Calculated properties

[r²SCAN] orthorhombic Pt4AgTiCu4 (Pmmm) (remark: without LO-TO splitting): highest-frequency Γ mode without LO–TO splitting = 264 cm^-1
[r²SCAN] tetragonal TiNbAl6 (P4/mmm): a = 3.825 Å, lattice parameter c = 8.593 Å, volumetric mass density = 3.999 g cm⁻³, average distance from each atom to its closest neighbor = 2.704 Å
[PBEsol] MgAg2TiS4 (I-42m): formation energy from the elements = -0.84 eV atom⁻¹
[r²SCAN] WGe2 (I4/mmm), -1% uniaxial strain along [110] (remark: without LO-TO splitting): highest-frequency Γ mode without LO–TO splitting = 271 cm^-1
[PBEsol] Fe2CoSi (I-4m2): magnetic moment per atom = 1.22 Bohr magnetons per atom [lab value: Fe2CoSi (inverse Heusler Xa (Hg2CuTi type), F-43m): saturation moment per atom 1.248 μB]
[PBEsol] CoNi3In4 (Im-3m): bulk modulus B0 = 137 GPa
[HSE06] orthorhombic BeMn2O3 (Imm2), keeping the BeZn2O3 lattice: largest atomic spin magnetic moment = 4.170 μB
[PBEsol] trigonal ZnHgSeTe (P3m1), ε_biax = -3% in the (001) plane: theoretical E_gap = 0.00 eV
[HSE06] trigonal CdHgBe2Te4 (P3m1): theoretical direct gap Eg,dir = 1.321 eV
[HSE12s] HfCuGaAl (Pmmm): theoretical E_gap = 0.00 eV
[HSE06] monoclinic NiAl5 (C2/m) (remark: without LO-TO splitting): highest-frequency Γ mode without LO–TO splitting = 377 cm^-1
[PET-OMat-S (machine-learned potential)] tetragonal MgPtPd2 (P4/mmm), ε_biax = -1% in the (001) plane: mean atomic volume = 15.5 Å³ per atom
[HSEsol] cubic NiSi2 (Fm-3m): theoretical E_gap = 0.00 eV
[MACE-MPA-0+D3(BJ) (machine-learned potential)] trigonal Hf2SnS4Se2 (P-3m1): elastic stiffness coefficient c44 = 7.48 GPa, Poisson's ratio (Voigt–Reuss–Hill average) = 0.240
[LDA] trigonal In4Ga2As3Sb3 (P3m1), under uniaxial strain of +1% in the [1-100] direction: energy relative to the unstrained structure = 0.615 meV atom⁻¹, stress along the uniaxial loading direction (positive for tension) = 0.669 GPa
[HSE12s] cubic LiScAgAl (F-43m) (remark: without LO-TO splitting): highest-frequency Γ mode without LO–TO splitting = 379 cm^-1
[PBEsol] L12 CrNi3: formation energy from the elements = 0.00 eV atom⁻¹
[HSE06] orthorhombic W3SnSe4Te4 (Pmm2), keeping the W3VSe4Te4 lattice: theoretical E_gap = 0.00 eV
[HSE06] orthorhombic Ti4Si3Ge (Cmmm): mean atomic volume = 14.8 Å³ per atom
[GFN1-xTB (tight binding)] orthorhombic BN (Fmm2): ΔE (vs. P63/mmc phase) = -0.01 meV atom⁻¹
[r²SCAN] MoAs2 (P63/mmc), on the lattice of CrAs2: average distance from each atom to its closest neighbor = 2.336 Å, average of the 6 shortest interatomic distances from the Mo site = 2.449 Å
[PBEsol on HSE06 bands + SOC] cubic NbIrSn (F-43m), ε_biax = +0.8% in the (001) plane: directionally averaged hole mobility at 300 K = 80.17 cm²/(V s), average hole mobility in the strained plane at 300 K = 83.74 cm²/(V s), μp normal to the strained plane at 300 K = 73.04 cm²/(V s)
[MACE-MPA-0 (machine-learned potential)] monoclinic BaPd2Sn2 (C2/m), under uniaxial strain of +2.4% in the [100] direction: energy relative to the unstrained structure = 2.167 meV atom⁻¹, stress along the uniaxial loading direction (positive for tension) = 1.077 GPa
[SevenNet-0 (machine-learned potential)] monoclinic WTaGe2Si2 (Cm): Hill-averaged shear modulus GH = 53.41 GPa, Hill-averaged Young's modulus = 145.0 GPa, Poisson's ratio (Voigt–Reuss–Hill average) = 0.357, polycrystalline longitudinal sound velocity = 4.832 km s⁻¹, polycrystalline shear wave velocity = 2.277 km s⁻¹, elastic-constant Debye temperature TD = 307.9 K